DFT results

We ran hybrid DFT (HSE06) on CdZn3W4O16 (P2) (on the lattice of MgZn3W4O16) and found that its calculated band gap is 4.38 eV. We ran DFT (r2SCAN) on Cd2Be2STe3 (P3m1) and found that its formation energy is -0.42 eV/atom. When monoclinic In3Se2S2 (No. 12) is calculated with DFT (r2SCAN), the volume is 24.0 Å³/atom. When Cs2ZnCl2F3 (Cmmm) is calculated with DFT (r2SCAN) (remark: doubtful: the cell and its end members may not have kept one structure), the energy of mixing from Cs2ZnF5 and Cs2ZnCl5 in the P4/mmm structure is -42.77 meV/atom. We ran SCAN on trigonal NaFeO6Br (No. 149) and found that its hole mass (harmonic mean over directions) is 1.902 m_e and its largest spin moment on one atom is 1.665 μB. We ran PET-OMAD-S (machine-learned potential) on trigonal Ru3ZrSi2 (No. 164) and found that its volume is 13.8 Å³/atom. When orthorhombic Hg4Se3Te (No. 38) is calculated with DFT (LDA), the elastic Debye temperature is 142.8 K. We ran hybrid DFT (HSE06) on monoclinic CsRb5Au2Br4 (No. 12) (remark: doubtful: it includes the strain energy of another functional's geometry) and found that its energy of mixing from Rb3AuBr2 and Cs3AuBr2 in the Immm structure is 2.239 meV/atom. We ran BEEF-vdW on tetragonal LaMoNAs (No. 129) (constrained to the LaRuNAs lattice) and found that its calculated band gap is 0.00 eV. When MgGa2Se4 (P-42m) is calculated with DFT-PBEsol, the calculated band gap is 1.21 eV. Experimentally, MgGa2Se4 (defect chalcopyrite-like, tetragonal, I-4) has a band gap of 2.96 eV (powder, 300 K, UV-Vis-NIR diffuse reflectance). We ran r²SCAN+D3(BJ)-ATM on triclinic Ag2Zn2AlInSe6 (No. 1) and found that its calculated band gap is 0.74 eV. When orthorhombic V4NiPd (No. 65) is calculated with WC, the calculated band gap is 0.00 eV. We ran DFT-PBEsol on tetragonal WRu2In (No. 123) and found that its elastic constant C13 is 190.2 GPa, its elastic constant C33 is 257.2 GPa, its elastic constant C44 is 116.1 GPa, its Drude plasma energy (mean over directions) is 6.158 eV, its Drude plasma energy (in the basal plane) is 6.236 eV and its Drude plasma energy (along c) is 5.999 eV. When tetragonal AlB2N3 (No. 119) (-0.5% (001) biaxial strain) is calculated with DFT (LDA), the energy relative to the unstrained cell is 0.732 meV/atom and the mean in-plane stress, positive in tension is -3.331 GPa. When rhombohedral LaAlIn2O6 (No. 148) is calculated with DFT (r2SCAN), the density is 5.864 g/cm³, the mean distance to the nearest neighbour is 2.035 Å, the lattice constant a is 5.336 Å, the lattice constant c is 16.93 Å and the mean distance from the In site to its 3 nearest neighbours is 2.104 Å. We ran DFT (r2SCAN) on rhombohedral GaAl3SbAs3 (No. 160) (-3.6% uniaxial deformation along [1-100]) and found that its lattice constant a is 4.000 Å, its lattice constant c is 40.39 Å, its density is 4.324 g/cm³, its mean distance to the nearest neighbour is 2.463 Å, its shortest distance from As to its first shell of neighbours is 2.446 Å and its longest distance from As to its first shell of neighbours is 2.482 Å. We ran hybrid DFT (HSE06) on tetragonal FeCu2Ga4 (No. 139) (constrained to the FeCu2Al4 lattice) (remark: doubtful: the cells may be in different spin or electronic states, so their differences needn't come from the stated change) and found that its net magnetic moment is 0.29 μB/atom. We ran hybrid DFT (HSE06) on tetragonal Y4NS3 (No. 139) and found that its calculated band gap is 0.00 eV. We ran DFT-PBEsol on orthorhombic PdAg (No. 59) (remark: without LO-TO splitting) and found that its highest zone-center phonon frequency is 203 cm-1. When Cs2Rb3LiF6 (C2) is calculated with PET-MAD-S 1.6 (machine-learned potential), the lowest optical phonon at the zone centre (negative if imaginary) is -112.2 cm⁻¹. We ran PET-MAD-S 1.6 (machine-learned potential) on orthorhombic InGa3PSb3 (No. 38) and found that its lowest optical phonon at the zone centre (negative if imaginary) is 30.57 cm⁻¹, its mean lattice thermal conductivity at 300 K is 7.586 W/(m K) and its mean lattice thermal conductivity at 300 K with a single isotope of each element is 7.663 W/(m K). When monoclinic In2Al4AsP3Sb2 (No. 5) is calculated with TPSS (remark: doubtful: it includes the strain energy of another functional's geometry), the formation energy is -0.30 eV/atom. We ran MACE-MPA-0+D3(BJ) (machine-learned potential) on orthorhombic AgNCO (No. 63) ((010)-plane biaxial strain: +1.6%, cell clamped out of plane) and found that its energy relative to the unstrained cell is 1.212 meV/atom and its mean in-plane stress, positive in tension is 0.743 GPa. We ran PET-OMat-S (machine-learned potential) on Al2BN2P (Imm2) and found that its lowest optical phonon at the zone centre (negative if imaginary) is 253.2 cm⁻¹.